Within PBEsol, a neutral vacancy on the Zn sublattice (next to 1 S, 1 Se and 2 Te) in Zn$_{6}$S$_{3}$Se$_{2}$Te in Cm, monoclinic (cell size N$_{atoms}$ = 36) is found to have a theoretical E$_{gap}$ (HOMO-LUMO) of 0.236 eV.
Within HSE06, VMoO$_{5}$ in P4/n, tetragonal is found to have a theoretical E$_{gap}$ (HOMO-LUMO) of 2.472 eV and a largest local magnetic moment (spin contribution) of 1.011 μB. In experiments on VMoO5 (P4/n), the ordered moment is 0.41 μB (for V, 2 K, neutron powder diffraction).
Pb incorporated on the Sb sublattice in SbSnPS$_{6}$ in R3, rhombohedral (1 of 4 replaced) was studied in PBEsol, where its theoretical E$_{gap}$ (HOMO-LUMO) equals 0.000 eV.
A neutral vacancy on the Se sublattice (next to 3 Ba and 3 Ca) in BaCa$_{3}$Se$_{4}$ in P6$_{3}$/mmc, hexagonal (cell size N$_{atoms}$ = 48) was studied in PBEsol, where its theoretical E$_{gap}$ (HOMO-LUMO) equals 0.087 eV.
A neutral vacancy on the Sb sublattice (site 4 of 4) in In$_{3}$AsSb$_{2}$ in P3m1, trigonal (cell size N$_{atoms}$ = 36) was studied in PBEsol+D3, where its theoretical E$_{gap}$ (HOMO-LUMO) equals 0.000 eV.
Ga$_{2}$AlAsSb$_{2}$ in Pm, monoclinic was studied in LDA, where its theoretical E$_{gap}$ (HOMO-LUMO) equals 0.038 eV.
Within HSE06, Ti replacing Zn in kesterite CZGeS in I-4 (1 in 4) is found to have a theoretical E$_{gap}$ (HOMO-LUMO) of 0.896 eV, a total spin moment m$_{s}$ of the cell of 2 μB and a largest local magnetic moment (spin contribution) of 1.404 μB.
Within r²SCAN, a neutral Sn vacancy in Si3Ge2Sn in I-4m2 (30-atom cell) is found to have a theoretical E$_{gap}$ (HOMO-LUMO) of 0.000 eV.